Computed values

Lu4HfN4 in I4/m, #87; PET-OMat-S (machine-learned potential); cell volume per atom 14.6 A^3/atom
WV2IrO8 in Imm2, #44; DFT-HSE06; net spin moment 0.25 μB per atom
CaAu3Al7 in R-3c, #167, neutral missing aluminum atom (9-fold site), supercell size: 44 atoms, reference: pure elements; PET-OMat-S (machine-learned potential); energy of formation 1.71 eV
MgZrCu4 in F-43m, #216, neutral missing magnesium atom, supercell size: 24 atoms, reference: pure elements; optB88-vdW (remark: doubtful: it includes the strain energy of another functional's geometry); energy of formation 1.82 eV
KLi2Sb in R3m, #160, bismuth atom occupying an antimony lattice site, 1 out of 8; DFT-PBEsol; a-axis lattice constant 4.773 Å; unit-cell edge length c 18.19 Å; doped-site bond distance d_avg, averaged over the 6 nearest neighbours 2.819 Å; volumetric strain based on volume per atom 0.641 %
YbBi2O4I in P4/mmm, #123, nitrogen atom occupying an oxygen lattice site, 1 out of 16; DFT-r2SCAN; a-axis lattice constant 3.895 Å; unit-cell edge length c 9.699 Å; doped-site bond distance d_avg, averaged over the 4 nearest neighbours 2.292 Å; volumetric strain based on volume per atom 0.058 %
cubic antiperovskite Sr3NBi; HISS; computed largest gap near EF 1.255 eV; computed occupied-unoccupied gap 1.255 eV; vs lab value: optical gap = 0.89 eV (at an unstated temperature, by diffuse reflectance, on a powder)
Ir2Si in Fm-3m, #225; WC; electronic DOS in a window of about ±0.2 eV centered on the Fermi energy 0.841 states/eV per atom; average Fermi velocity 6.384 10⁵ m/s
ordered BeCl1.5I0.5 in Cm, #8, gallium atom occupying a beryllium lattice site, 1 out of 12; rVV10; substitution energy E_sub 2.04 eV
Ta2MoN3 in P-6m2, #187, arsenic atom occupying a nitrogen lattice site (next to 6 Ta), 1 out of 12; mBEEF (remark: doubtful: it includes the strain energy of another functional's geometry); substitution energy E_sub 4.95 eV
portlandite CaH2O2, neutral missing oxygen atom, supercell size: 45 atoms, reference: pure elements; SevenNet-l3i5+D3(BJ) (machine-learned potential); energy of formation 4.41 eV
Sn4Ge3Si5 in Pm, #6, lead atom occupying a tin lattice site (next to 2 Si and 2 Sn), 1 out of 8; DFT-r2SCAN; computed occupied-unoccupied gap 0.000 eV